Computed values

Formula & Space group & Case & Theory & Result & experiment \\
\hline
SnO2 & Pbca & (010) surface, 9.7 Å film & DFT-r2SCAN & EA 6.30 eV & SnO2 (P42/mnm): electron affinity = 4.8 eV \\
cubic ZrPbO$_{3}$ & Pm$\bar{3}$m & - & DFT-r2SCAN & volume 14.4 Å³ per atom & ZrPbO3 (Pbam): volume = 14.27 Å³/atom (100 K, diffraction) \\
KSbSe$_{2}$ & P2/c & (001) facet, 18.8 Å slab & DFT-PBE & mean distance to the closest neighbouring atom 2.767 Å; vertical distance between the film's topmost and bottommost nuclei 16.05 Å; minimum interatomic distance 2.512 Å & - \\
PbGeCTe & P3m1 & free-standing 2D crystal, 1-layer & rev-vdW-DF2 & mean distance to the closest neighbouring atom 2.280 Å; vertical height h between the lowest and highest atoms 5.688 Å; lattice constant a 3.313 Å & - \\